Simulation summary

DFT (LDA) predicts that GaAl3As3Sb [R3m, No. 160] (remark: doubtful: the gap is so narrow that the bands may be inverted) has a hole mass (harmonic mean over directions) of 0.203 m_e.

PW91 predicts that SnSi7 [Cm, No. 8] (+4.5% [100] uniaxial strain) (remark: doubtful: the gap is so narrow that the bands may be crossed or inverted) has a calculated smallest direct gap of 0.163 eV.

DFT-PBE predicts that Nb2SeS [P-6m2, No. 187] has a lowest optical phonon at the zone centre (negative if imaginary) of 143.1 cm⁻¹.

DFT-PBEsol gives MgZnHg6SeSTe6 [R3m, No. 160] (biaxial ε∥ = +1.5%, (0001) plane) a strain normal to the (0001) plane of -1.194 %.

DFT (LDA) gives KSn2Cl5 [I4/mcm, No. 140] an electron effective mass of 0.44 m_e.

r2SCAN+SOC gives hexagonal CdTe [P6_3mc, No. 186] a volume of 35.3 Å³/atom. When CdTe (F-43m) is measured, the volume is 34.01 Å³/atom (diffraction).

r2SCAN+rVV10 gives As2Te3 [C2/m, No. 12] a lowest optical phonon at the zone centre (negative if imaginary) of 38.53 cm⁻¹.

DFT-PBE predicts that MnFeNi2P2 [Pmn2_1, No. 31] has a longest distance from Mn to its first shell of neighbours of 2.383 Å.

DFT (LDA) predicts that AlB3Sb4 [P-43m] (+4.5% shear strain between [001] and [110]) (remark: doubtful: it includes the strain energy of another functional's geometry) has an energy relative to the unstrained cell of 8.173 meV/atom.

DFT-r2SCAN gives a two-dimensional crystal of Ga3Se2S (remark: doubtful) a hole mass (harmonic mean over directions) of 3.761 m_e.

HSE06@PBE predicts that LaBiS3 [P3m1, No. 156] (in the LaYS3 lattice) has a calculated band gap of 2.16 eV.

PBE+U gives K5MnF9 [Pmc2_1, No. 26] a largest spin moment on one atom of 2.990 μB.

rev-vdW-DF2 gives WNiAl3 [I4mm, No. 107] (at a pressure of 5 GPa) a density of states within about 0.2 eV of the Fermi level of 0.620 states/eV per atom.

DFT (LDA) gives cubic perovskite YAlO3 [Pm-3m, No. 221] an electron effective mass of 0.44 m_e.

HSE06@PBE gives BaAl2HfO6 [Imm2] a calculated band gap of 5.70 eV.

DFT (LDA) predicts that PbCl2-type ThO2 has a volume of 13.2 Å³/atom. In experiments on ThO2 (Fm-3m), the volume is 14.57 Å³/atom (diffraction).

rev-vdW-DF2 predicts that LaCl [R-3m, No. 166] has a volume of 32.1 Å³/atom.

MACE-MPA-0+D3(BJ) (machine-learned potential) gives MoSSe [P-6m2, No. 187] (biaxial ε∥ = -1%, (0001) plane) a volume of 18.7 Å³/atom.

DFT-PBEsol gives Sc2GaAl2N5 [R-3m, No. 166] an electron effective mass of 0.37 m_e.

DFT-r2SCAN predicts that Ru2CoNiSi8 [Cm, No. 8] (uniaxial strain ∥ [001]: -3%, transverse dimensions constant) has a density of states within about 0.4 eV of the Fermi level of 0.255 states/eV per atom, an energy relative to the unstrained cell of 12.36 meV/atom and a uniaxial stress, positive in tension of -9.903 GPa.

DFT-PBEsol predicts that low clinoenstatite MgSiO3 (+1.2% [100] uniaxial strain) has a volume of 10.5 Å³/atom. In the lab, unstrained MgSiO3 (P21/c) shows a volume of 10.45 Å³/atom (diffraction).

GW (G₀W₀@PBE) gives tetragonal BaC2 [I4/mmm, No. 139] a calculated smallest direct gap of 4.057 eV.

DFT (LDA) gives argutite (GeO2) (-1% [001] uniaxial strain) a hole mass (harmonic mean over directions) of 1.264 m_e, an energy relative to the unstrained cell of 1.379 meV/atom and a uniaxial stress, positive in tension of -4.551 GPa.

DFT-PBE predicts that La4Y2O9 [R3, No. 146] has an electron effective mass of 1.15 m_e.